Calculated properties

* cubic Cs2O in Fd-3m: r2SCAN+rVV10 volume per atom 32 Å3/atom [expt.: Cs2O (R-3m): volume 33.10 Å³/atom (diffraction)]
* orthorhombic Ir3Si in Pnma: r2SCAN magnetic moment per atom 0.0 μ_B/atom
* rhombohedral ordered YSb0.5As0.5 in R-3m, compare: mixture: PBEsol against the same mixture ΔE vs. competing-phase mixture (PBEsol) 16 meV atom⁻¹
* rhombohedral Fr2CsTe2 in R-3m: r2SCAN+rVV10 mass density 5.34 g/cm3, ΔE vs. competing phases 34 meV atom⁻¹
* rhombohedral ZnPdO3 in R-3: vdW-DF-cx mass density 6.89 g/cm3
* SrIr2B2 in I4/mmm: PBE E_f -0.5 eV per atom
* HgSO4 in C2/c: r2SCANh volume per atom 13 Å3/atom [expt.: HgSO4 (Pmn21): volume 12.65 Å³/atom (diffraction)]
* Mg3BN3 in P63/mmc: PBE volume per atom 13 Å3/atom [expt.: volume 12.46 Å³/atom (diffraction)]
* tetragonal RbCoF4 in P4/mbm: HSE06 magnetic moment per atom 0.0 μ_B/atom
* 3R-Nb2CS2: r2SCAN+rVV10 volume per atom 16 Å3/atom [expt.: volume 15.76 Å³/atom (diffraction)]
* orthorhombic Cd2OS in Pmc21: HSE06 volume per atom 20 Å3/atom
* monoclinic Ga4NbO8 in C2/m: r2SCAN largest atom-resolved magnetic moment 0.26 Bohr magnetons, saturation magnetic polarisation Js 0.00 T, energetic preference for ferromagnetism over the lowest-lying alternative ordering -22 meV per magnetic atom